{"formula": "KAgH2", "sg": "C2/m", "xc": "vdW-DF-cx", "energy of formation [eV per atom]": -0.10}
{"formula": "triclinic Cs1 Rb1 S1 Sb2 Te3", "sg": "P1", "xc": "PBEsol", "bulk modulus [GPa]": 11}
{"formula": "Cu3Al", "sg": "I4/mmm", "xc": "PBEsol", "bulk modulus [GPa]": 151}
{"formula": "monoclinic Mg2V2O7 (magnesium pyrovanadate)", "sg": "C2/m", "case": "biaxial ε∥ = -0.5%, (100) plane", "xc": "PBEsol", "energy relative to the unstrained cell [meV/atom]": 0.301, "mean in-plane stress, positive in tension [GPa]": -0.804}
{"formula": "triclinic Hf1 Se8 Sn2 Zr1", "sg": "P-1", "xc": "vdW-DF-cx", "density of states within about 0.4 eV of the Fermi level [states/eV per atom]": 0.299}
{"formula": "tetragonal Cd1 Cs2 O2", "sg": "I4/mmm", "xc": "LDA", "volume [Å³ per atom]": 25.4}
{"formula": "hexagonal perovskite cesium trichlorovanadate(II)", "xc": "HSE06", "remark": "not the ground state", "calculated band gap [eV]": 3.25}
{"formula": "Ti2ZrC3", "sg": "Immm", "xc": "r²SCAN+SOC", "calculated band gap [eV]": 0.00}
{"formula": "GdScO2", "sg": "R-3m", "case": "on the lattice of LuScO2", "xc": "PBEsol", "lowest optical phonon at the zone centre (negative if imaginary) [cm⁻¹]": 124.2}
{"formula": "white tin (elemental tin)", "case": "+1% axial strain in the [100] direction", "xc": "optB88-vdW", "density of states within about 0.2 eV of the Fermi level [states/eV per atom]": 0.546, "mean Fermi velocity [10⁵ m/s]": 11.53, "energy relative to the unstrained cell [meV/atom]": 0.418, "uniaxial stress, positive in tension [GPa]": 0.366}
{"formula": "rhombohedral Cu1 Lu1 O2", "sg": "R-3m", "case": "biaxial ε∥ = -1%, (10-10) plane", "xc": "B3PW91", "calculated band gap [eV]": 4.33}
{"formula": "tetragonal Cd1 I4 Li2", "sg": "P-42m", "case": "biaxial ε∥ = -1.2%, (001) plane", "xc": "r2SCAN", "strain normal to the (001) plane [%]": 1.507}
{"formula": "orthorhombic Hf1 O6 Pb2 Ti1", "sg": "Imm2", "xc": "HISS+SOC", "calculated band gap [eV]": 3.52}
{"formula": "cubic Ni1 Si1 Ta1", "sg": "F-43m", "case": "biaxial ε∥ = -1%, (001) plane", "xc": "PBEsol", "lowest optical phonon at the zone centre (negative if imaginary) [cm⁻¹]": 237.6, "resistivity from phonons at 300 K (in the basal plane) [μΩ cm]": 58.19, "resistivity from phonons at 300 K (along c) [μΩ cm]": 60.79, "electron-phonon coupling constant λ": 1.074, "electrons' mean free path at 300 K [nm]": 1.769}
{"formula": "monoclinic silver(I) carbonate", "case": "external pressure of 10 GPa", "xc": "MACE-MPA-0 (machine-learned potential)", "volume [Å³ per atom]": 11.7, "measured": "Ag2CO3 (P21/m) at ambient pressure: volume 12.57 Å³/atom (diffraction)"}
{"formula": "tetragonal Mo5 W3", "sg": "P4/mmm", "case": "fixed Ta5W3 cell", "xc": "r2SCAN", "mean distance to the nearest neighbour [Å]": 2.809, "mean distance from the Mo site to its first shell of neighbours [Å]": 2.975}